{"compound": "AlZn2Ru4Ge", "space_group": "P4/mmm", "method": "SevenNet-l3i5 (machine-learned potential)", "average volume per atom [Å3/atom]": 13.8}
{"compound": "Si4Se7S", "space_group": "P3m1", "method": "HSE06+D3", "average volume per atom [Å3/atom]": 21.2}
{"compound": "Si4CGe3", "space_group": "Amm2", "method": "GFN1-xTB (tight binding)", "average volume per atom [Å3/atom]": 20.2}
{"compound": "Rh4VTa3", "space_group": "I4/mmm", "method": "r²SCAN", "average volume per atom [Å3/atom]": 15.1}
{"compound": "Cd4S2SeTe", "space_group": "I-42m", "method": "r²SCAN", "average volume per atom [Å3/atom]": 28.5}
{"compound": "In2PSb", "space_group": "R3m", "method": "r²SCAN+SOC", "average volume per atom [Å3/atom]": 30.3}
{"compound": "Ag2Zn2Ca", "space_group": "I4/mmm", "method": "PBEsol", "average volume per atom [Å3/atom]": 19.4}
{"compound": "SrSnO3 (strontium stannate)", "space_group": "R-3c", "method": "vdW-DF3-opt1", "average volume per atom [Å3/atom]": 13.4, "expt.": "SrSnO3 (Pnma): volume = 13.13 Å³/atom (diffraction)"}